Calculated properties

Compound  Symmetry  Case  observed  Theory  Calculated smallest direct gap [eV]
Ca2Na2SeTeF2  P4mm  -  -  DFT-PBEsol  1.850
InHI  Immm  -  -  DFT-PBEsol  1.581
Cd3S2Se  Immm  at 0.5 GPa  -  DFT-HSE06  0.702
KRb3Pd2H4  Amm2  under uniaxial strain of -0.8% in the [010] direction  -  DD-RSH-CAM  2.650
tricalcium dinitride  P6_3/mmc  -  Ca3N2 (α, anti-bixbyite, Ia-3): band gap = 1.55 eV  PBEsol+D3(BJ)  1.553
LiZrPtGa  F-43m  -  -  DFT-HSE06  2.362
germanium oxide  Cc  -  GeO2 (rutile, P42/mnm): band gap = 4.68 eV (10 K, optical absorption)  DFT-r2SCAN  4.320
Zn4S3Se  P-4m2  at 8 GPa  -  DFT-HSE06  3.343
ScInAl2N4  R3m  +1% biaxial strain in the (0001) plane  -  DFT-HSE06  3.767
AgBS2  Cc  at 4 GPa  -  GW (G0W0 from r2SCAN)  1.807
Bi2GaO4F  C2/m  -  -  DFT-HSE06  3.439
RbHS  P21/m  -  -  RS-DDH  5.820